First-principles data

Q: What does r2SCAN+U give for trigonal sodium zinc nickel fluoride Na3Zn2NiF9 (space group P-3m1, no. 164)?
A: The volume is 12.5 Å³ per atom.

Task: estimate the r2SCAN result for cubic magnesium titanium nitride MgTi3N (space group Pm-3m, no. 221).
Answer: volume 14.6 Å³ per atom

Task: estimate the r2SCAN result for Ti3PdO (space group I4/mcm).
Answer: volume 13.7 Å³ per atom

Q: What does r2SCAN+rVV10 give for monoclinic manganese vanadium telluride MnVTe3 (space group P2_1/m, no. 11)?
A: The volume is 25.3 Å³ per atom.

Task: estimate the r2SCAN result for triclinic Gd2MoO12Se3 (space group P-1, no. 2).
Answer: volume 13.5 Å³ per atom
As measured, Gd2MoO12Se3 (P-1) has a volume of 13.41 Å³/atom (293 K, diffraction).

Task: estimate the r2SCAN result for orthorhombic europium titanium oxide Eu3TiO6 (space group Cmc2_1, no. 36).
Answer: volume 14.9 Å³ per atom

Task: estimate the r2SCAN result for Sr2In2Sn3 (space group C2/m).
Answer: volume 30.4 Å³ per atom

Task: estimate the r2SCAN result for orthorhombic calcium iron germanide CaFe6Ge6 (space group Immm, no. 71).
Answer: volume 14.2 Å³ per atom

Task: estimate the r2SCAN result for Rb4PuO5 (space group I4).
Answer: volume 20.9 Å³ per atom

Q: What does r2SCAN give for rhombohedral nickel gold germanide Ni2AuGe4 (space group R-3m, no. 166)?
A: The volume is 15.8 Å³ per atom.

Task: estimate the r2SCAN result for tetragonal ZrNbAl intermetallic (space group I4/mmm, no. 139).
Answer: volume 19.4 Å³ per atom

Task: estimate the r2SCAN result for PdIn (space group P213).
Answer: volume 17.9 Å³ per atom

Task: estimate the r2SCAN result for tetragonal La6CuAu intermetallic (space group I4/mmm, no. 139).
Answer: volume 31.9 Å³ per atom

Q: What does r2SCAN+rVV10 give for tetragonal potassium silver chloride K2Ag3Cl8 (space group P4/mmm, no. 123)?
A: The volume is 25.3 Å³ per atom.

Q: What does r2SCAN give for tetragonal Zr2NbCu intermetallic (space group P4/mmm, no. 123)?
A: The volume is 18.8 Å³ per atom.

Q: What does r2SCAN give for hexagonal lanthanum rhodium aluminum silicide La3RhAl3Si2 (space group P-62m, no. 189)?
A: The volume is 22.1 Å³ per atom.

Q: What does r2SCAN give for monoclinic Pd3Au8 intermetallic (space group C2/m, no. 12)?
A: The volume is 16.8 Å³ per atom.

Q: What does r2SCAN give for orthorhombic strontium platinum silicide Sr4Pt3Si (space group Pmm2, no. 25)?
A: The volume is 27.6 Å³ per atom.

Task: estimate the r2SCAN result for monoclinic Rh6Ir2Zn intermetallic (space group C2/m, no. 12).
Answer: volume 13.8 Å³ per atom

Task: estimate the r2SCAN result for tetragonal Pd4Cu3In intermetallic (space group P4/mmm, no. 123).
Answer: volume 14.2 Å³ per atom

Q: What does r2SCAN+rVV10 give for monoclinic thallium strontium tantalum oxide Tl2SrTa2O7 (space group C2/m, no. 12)?
A: The volume is 14.8 Å³ per atom.

Task: estimate the r2SCAN+U result for monoclinic As2BaCrO8 (space group C2/m, no. 12).
Answer: volume 14.1 Å³ per atom

Task: estimate the r2SCAN result for orthorhombic iron aluminum germanide Fe4AlGe (space group Pmc2_1, no. 26).
Answer: volume 12.4 Å³ per atom

Q: What does r2SCAN+U give for monoclinic strontium bismuth iron oxide SrBiFeO4 (space group P2_1/m, no. 11)?
A: The volume is 16.9 Å³ per atom.